Crystal  Symmetry  System  experimental value  Functional  Result
HgGaSe2  I4/mcm  at a pressure of 8 GPa  -  GAM  volume 22.8 Å3/atom
FeSnAl  I4mm  -  -  r2SCAN+SOC  magnetic moment per atom 0.33 μB per atom
Ni6ZnGe  P-6m2  -  -  v2-sregTM  electronic DOS in a window of about ±0.2 eV centered on the Fermi energy 0.906 states/eV per atom; degree of spin polarisation around E_F -59.09 %; largest atomic spin magnetic moment 0.269 μB
baddeleyite-type TaNO  -  at a pressure of 5 GPa  TaNO (P21/c) at ambient pressure: volume 10.66 Å³/atom (diffraction)  r2SCAN+SOC  volume 10.5 Å3/atom